HSE06 run on ZrSn3S4Se4 in C2/m finished: computed width of the largest electronic gap close to EF = 0.819 eV, computed occupied-unoccupied gap = 0.819 eV
r2SCAN+SOC run on Ti2MoAu in P4/mmm, (110) facet, 4.5 Å thick finished: computed Eg = 0.00 eV
r2SCAN run on SrLaAgSTe2 in Cmcm finished: hole effective mass mh* harmonically averaged over directions = 0.577 m0
GAM run on Sn2PtS6, neutral vacant Sn site in a sheet, 27-atom cell, chemical potentials of the pure elements (remark: doubtful: it includes the strain energy of another functional's geometry) finished: defect formation enthalpy ΔHf = 3.85 eV
PET-MAD-S 1.6 (machine-learned potential) run on Na3Ba3AsSb2 in P-62m finished: E_form = -1.08 eV/atom
LDA run on FeNi2O4 in Fd-3m (remark: doubtful) finished: N(E) within ~0.4 eV of EF = 0.734 states/eV per atom, spin polarization around the Fermi energy = 1.51 %, largest atomic spin magnetic moment = 2.722 μB
HISS+SOC run on CsNa2H2F in Immm, (010) facet, 6.9 Å thick (remark: doubtful: it includes the strain energy of another functional's geometry) finished: surface formation energy = 0.22 J m⁻²
PBEsol+DMFT run on CoPTe in Pmn2_1, (100) facet, 5.4 Å thick finished: maximum PM-phase persistent d-shell moment = 0.235 μB, highest instantaneous on-site magnetic moment of the d electrons = 1.383 μB, quasiparticle mass enhancement factor m*/mb = 1.308
PBEsol run on ilmenite-type LN in R-3, P at the O position, on 1 of 24 sublattice sites (remark: doubtful) finished: computed width of the largest electronic gap close to EF = 1.222 eV [lab value: undoped LiNbO3 (R3c): band gap = 4.0 eV (approximate value)]
r2SCAN run on Nb6Cr7 in R-3m, (10-11) facet, 12.5 Å thick finished: average nearest-neighbor distance = 2.485 Å, film thickness t from the outermost nuclear positions = 11.58 Å, shortest interatomic distance = 2.070 Å
PBEsol run on MgZn4Se4Te in Imm2 finished: volume per atom = 24.2 Å³/atom
DD-PBE0+SOC run on Ge3Si in Pm finished: computed width of the largest electronic gap close to EF = 0.551 eV, computed occupied-unoccupied gap = 0.551 eV
r2SCAN run on chalcopyrite copper aluminum sulfide, Ti at the Cu position, on 1 of 8 sublattice sites finished: net spin magnetization integrated over the cell = 2.926 μB, largest atomic spin magnetic moment = 1.667 μB
PBEsol+DMFT run on Zr3RuO in Cmcm, (110) facet, 6.3 Å thick finished: maximum PM-phase persistent d-shell moment = 0.050 μB, highest instantaneous on-site magnetic moment of the d electrons = 1.516 μB, quasiparticle mass enhancement factor m*/mb = 1.028
r2SCAN run on Bi2Se3 in R-3c, (0001) surface, 6.5 Å film finished: computed smallest valence-to-conduction band gap at the same k-point = 1.253 eV [lab value: Bi2Se3 (layered, ambient-pressure phase, R-3m): band gap = 0.16 eV (optical)]
rVV10 run on InSbS3 in C2/m finished: conduction-band effective mass = 0.42 m0
AM05 run on Mg2HfZrSb4 in P2/m finished: N(E) within ~0.4 eV of EF = 0.351 states/eV per atom
r2SCAN run on CuZnBi in F-43m finished: lattice constant a = 6.226 Å, volumetric mass density = 9.301 g cm⁻³, average nearest-neighbor distance = 2.696 Å, shortest interatomic distance = 2.696 Å
mTASK run on CuAlTiS4 in Imma, neutral vacant S site (next to 1 Al, 1 Cu and 2 Ti), calculated in a cell of 28 atoms finished: N(E) within ~0.4 eV of EF = 0.218 states/eV per atom
HSE06 run on K2TlBr3 in Immm, (010) facet, 16.3 Å thick finished: computed smallest valence-to-conduction band gap at the same k-point = 4.626 eV
MS1 run on dinickel silicide in P4/nmm (remark: doubtful: it includes the strain energy of another functional's geometry) finished: E_form = -0.40 eV/atom [lab value: Ni2Si (anti-PbCl2 type, low-temperature form, Pnma): formation enthalpy = -132 kJ/mol, or -0.455 eV/atom (298 K)]
LDA run on Hf5Si3 in P6_3/mcm finished: N(E) within ~0.4 eV of EF = 0.493 states/eV per atom
MS0 run on CdI2-type vanadium dibromide, nanosheet, layer count 2 (remark: not the ground state) finished: CBM depth below vacuum = 2.63 eV
PET-OMat-S (machine-learned potential) run on Sc8C2BiPb3 in Amm2 finished: aggregate shear-wave velocity VS = 2.499 km/s, θD from elastic constants = 295.2 K
MACE-MPA-0 (machine-learned potential) run on PtCu3 in Fmmm finished: single-crystal elastic constant C44 = 79.49 GPa, ν (Hill average) = 0.348, longitudinal acoustic velocity (polycrystalline average) = 4.277 km/s, aggregate shear-wave velocity VS = 2.065 km/s, θD from elastic constants = 294.1 K
MACE-MPA-0 (machine-learned potential) run on Hf2ZrPd4Si4 in C2/m, neutral native Pd interstitial, 33-atom cell, chemical potentials of the pure elements finished: defect formation enthalpy ΔHf = 2.13 eV
HISS run on SrCu2Al3 in Cmcm, neutral Cu vacancy, 24-atom cell finished: N(E) within ~0.4 eV of EF = 0.224 states/eV per atom
HSE06 run on Co3PdNi2 in P3m1, (11-20) surface, 5.1 Å film (remark: doubtful: it includes the strain energy of another functional's geometry) finished: surface formation energy = 1.37 J m⁻²
rMS-RPBEl run on NbAu2 in P6/mmm, In at the Au position, on 1 of 18 sublattice sites finished: N(E) within ~0.4 eV of EF = 0.533 states/eV per atom
PBEsol run on Zr3Nb2Ge3 in P63/mcm, neutral Ge vacancy, 32-atom cell finished: N(E) within ~0.4 eV of EF = 0.631 states/eV per atom
PBEsol run on Ta2Ru in I4/mmm, (001) facet, 19.3 Å thick finished: vacuum work function = 4.31 eV
PBEsol run on Sr3Rh4Zn2, (001) thin film, thickness ≈ 8 Å, indices referred to the ordered cell, Ir substituted for the outermost Rh finished: vacuum work function = 3.02 eV